Calculations on Cd1 I3 K1 (Pm-3m, no. 221) (pressure: 6 GPa) with r²SCAN yield a lowest optical phonon at the zone centre (negative if imaginary) of 10.50 cm⁻¹.
Calculations on Cs2AgScCl6 (Fm-3m) with GGA-PBEsol yield a lowest optical phonon at the zone centre (negative if imaginary) of 41.59 cm⁻¹.
With SevenNet-0+D3(BJ) (machine-learned potential), we obtain for ordered Mg0.5Cd0.5Se0.75Te0.25 (P3m1, no. 156) (+3.6% biaxial strain parallel to (0001)) a lowest optical phonon at the zone centre (negative if imaginary) of 29.13 cm⁻¹.
Calculations on CdZnTe2 (P3m1) (+1.5% biaxial strain in the (0001) plane, other dimensions held) with bond-order (force field) yield a lowest optical phonon at the zone centre (negative if imaginary) of 62.04 cm⁻¹.
Calculations on Cr3 N4 Zr1 (R-3m, no. 166) with SevenNet-l3i5 (machine-learned potential) yield a lowest optical phonon at the zone centre (negative if imaginary) of -166.3 cm⁻¹.
With AM05, we obtain for Ag1 Zr3 (Pm-3m, no. 221) (-1% biaxial strain parallel to (001)) a lowest optical phonon at the zone centre (negative if imaginary) of 116.5 cm⁻¹.
Calculations on wurtzite GaN (P63mc) (+3.6% biaxial strain in the (0001) plane, other dimensions held) with GGA-PBE yield a lowest optical phonon at the zone centre (negative if imaginary) of 137.1 cm⁻¹.
With r2SCAN+rVV10, we obtain for Be (P63/mmc) a lowest optical phonon at the zone centre (negative if imaginary) of 475.4 cm⁻¹.
With MACE-MPA-0 (machine-learned potential), we obtain for Co1 Fe2 Mn1 (P-6m2, no. 187) a lowest optical phonon at the zone centre (negative if imaginary) of 86.81 cm⁻¹.
Calculations on alpha-cristobalite SiO2 (pressure: 1.5 GPa) with non-SCC DFTB (tight binding) yield a lowest optical phonon at the zone centre (negative if imaginary) of 55.81 cm⁻¹.
Calculations on ordered In0.5Ga0.5P0.5As0.5 (R3m, no. 160) with PET-OMat-S (machine-learned potential) yield a lowest optical phonon at the zone centre (negative if imaginary) of 53.94 cm⁻¹.
Calculations on In2PSb (P3m1) with GGA-PBEsol yield a lowest optical phonon at the zone centre (negative if imaginary) of 32.54 cm⁻¹.
Calculations on F6 K2 Si1 (Fm-3m, no. 225) (+1% (111) biaxial strain, out-of-plane dimension fixed) with LDA yield a lowest optical phonon at the zone centre (negative if imaginary) of 69.27 cm⁻¹, a mean electronic relative permittivity of 2.004, a long-wavelength refractive index (mean over directions) of 1.416 and a birefringence (extraordinary less ordinary index) of 0.000. Measurements on unstrained F6 K2 Si1 (I1_1 type, Fm-3m) find a refractive index of 1.3391 (at 589 nm).
With SevenNet-l3i5 (machine-learned potential), we obtain for Ge2 Hf1 O6 Sn1 (P4/mmm, no. 123) a lowest optical phonon at the zone centre (negative if imaginary) of -273.8 cm⁻¹.
With GGA-PBEsol, we obtain for MgInAlO4 (R3m) (-1% uniaxial strain along [1-100]) a lowest optical phonon at the zone centre (negative if imaginary) of 116.5 cm⁻¹.
With GGA-PBE, we obtain for Ba2 O6 Sn1 Ti1 (Pmm2, no. 25) (+2% (001) biaxial strain, out-of-plane dimension fixed) a lowest optical phonon at the zone centre (negative if imaginary) of -284.9 cm⁻¹, a mean electronic relative permittivity of 5.300 and a long-wavelength refractive index (mean over directions) of 2.302.
With GGA-PBEsol, we obtain for Ge3Si3N8 (R3) a lowest optical phonon at the zone centre (negative if imaginary) of 171.4 cm⁻¹, a mean electronic relative permittivity of 5.175, a long-wavelength refractive index (mean over directions) of 2.275 and a birefringence (extraordinary less ordinary index) of 0.011.
Calculations on S8 Sn1 Ti1 Zr2 (P2/m, no. 10) with LDA yield a lowest optical phonon at the zone centre (negative if imaginary) of -89.76 cm⁻¹.
Calculations on CuAu-ordered Ga0.5In0.5Sb (pressure: 1.5 GPa) with MACE-MPA-0 (machine-learned potential) yield a lowest optical phonon at the zone centre (negative if imaginary) of 45.72 cm⁻¹.
With PBE+D3(BJ), we obtain for Cu1 Ga1 S2 (P4/mmm, no. 123) (uniaxial [001] strain of -0.8%) a lowest optical phonon at the zone centre (negative if imaginary) of 68.21 cm⁻¹.
Calculations on 2H-ZnSe (+1.5% (0001) biaxial strain, out-of-plane dimension fixed) with GGA-PBEsol yield a lowest optical phonon at the zone centre (negative if imaginary) of 52.35 cm⁻¹.
Calculations on Ta2NbN3 (P-62m) with PET-OMAD-S (machine-learned potential) yield a lowest optical phonon at the zone centre (negative if imaginary) of 174.7 cm⁻¹.
With PET-OMat-S (machine-learned potential), we obtain for Al3 Co3 Ta1 Ti1 (P-4m2, no. 115) a lowest optical phonon at the zone centre (negative if imaginary) of 103.6 cm⁻¹.
With PET-OMat-S (machine-learned potential), we obtain for Li4 Pt1 (Im-3m, no. 229) a lowest optical phonon at the zone centre (negative if imaginary) of -182.8 cm⁻¹.
With SevenNet-0 (machine-learned potential), we obtain for Ge1 O8 Si2 Zr1 (C2/m, no. 12) a lowest optical phonon at the zone centre (negative if imaginary) of 114.2 cm⁻¹.
Calculations on Ir1 Sc1 Si3 (I4mm, no. 107) with GGA-PBE yield a lowest optical phonon at the zone centre (negative if imaginary) of 87.55 cm⁻¹.
With EAM (force field), we obtain for Co1 Fe2 Ni1 (P2/m, no. 10) a lowest optical phonon at the zone centre (negative if imaginary) of 76.88 cm⁻¹.
Calculations on ZrTi3Si2Ge2 (Pm) with PET-OMAD-S (machine-learned potential) yield a lowest optical phonon at the zone centre (negative if imaginary) of 130.2 cm⁻¹.
Calculations on cubic RbZnF3 with GGA-PBEsol yield a lowest optical phonon at the zone centre (negative if imaginary) of 116.8 cm⁻¹, a mean electronic relative permittivity of 2.545, a long-wavelength refractive index (mean over directions) of 1.595 and a birefringence (extraordinary less ordinary index) of 0.000. Experimentally, it has a refractive index of 1.508 (powder, at 589 nm, grain immersion).
With LDA, we obtain for ordered K0.5Na0.5H (P4/mmm, no. 123) (remark: doubtful) a lowest optical phonon at the zone centre (negative if imaginary) of -47.17 cm⁻¹.
Calculations on Hg1 S1 (P3221, no. 154) with GGA-PBE yield a lowest optical phonon at the zone centre (negative if imaginary) of 33.89 cm⁻¹, a mean electronic relative permittivity of 6.340 and a long-wavelength refractive index (mean over directions) of 2.518. Measurements on it find an electronic permittivity of 6.25 (α, in the basal plane) and a refractive index of 2.854 (cinnabar, at 589 nm).
Calculations on Bi2 S3 (R-3m, no. 166) with PET-OMat-S+D3(BJ) (machine-learned potential) yield a lowest optical phonon at the zone centre (negative if imaginary) of 41.62 cm⁻¹.